Computed values

compound	space group	case	method	ionization energy [eV]	experiment
Lu3BiMo2O12	P2/c	(013) surface	r²SCAN+U	6.0	-
CeInNSe2(0001) surface	R-3m, no. 166	-	r2SCAN meta-GGA	6.6	-
Zn2GeSiAs4(010) surface	Pc, no. 7	-	r2SCAN meta-GGA	5.2	-
AcHO(110) surface	F-43m, no. 216	-	r2SCAN meta-GGA	4.3	-
2H-LiNbS2(0001) surface	-	-	r2SCAN meta-GGA	2.1	-
TeO2(100) surface	P41212, no. 92	-	r2SCAN meta-GGA	6.5	-
Cs2SnBr2F2(010) surface	Pnma, no. 62	-	r2SCAN meta-GGA	5.7	-
CoFe2TeSe2(001) surface	Pmmn, no. 59	-	r2SCAN meta-GGA	5.0	-
Mg3Sb2(001) surface	C2/m, no. 12	-	r2SCAN meta-GGA	4.2	Mg3Sb2 (P-3m1): ionisation energy = 3.8 eV (photoemission threshold)
Tl2PdAs4Se8(100) surface	C2/c, no. 15	-	r²SCAN+rVV10	4.8	-
WOF6(010) surface	Cm, no. 8	-	r²SCAN+U+rVV10	9.1	-
orthorhombic perovskite LaCrO3(121) surface	-	-	r2SCAN meta-GGA	4.9	-
rhombohedral BiI3(0001) surface	-	-	r²SCAN+rVV10	6.7	BiI3 (R-3): ionisation energy = 6 eV (film, ultraviolet photoelectron spectroscopy)
Y3CuSnS7(10-10) surface	P63, no. 173	-	r2SCAN meta-GGA	5.8	-
CoSbS	Pbca	(001) surface, no spin	r2SCAN meta-GGA	5.3	-
Gd3LuGe4O14(11-20) surface	R-3m, no. 166	-	r2SCAN meta-GGA	5.8	-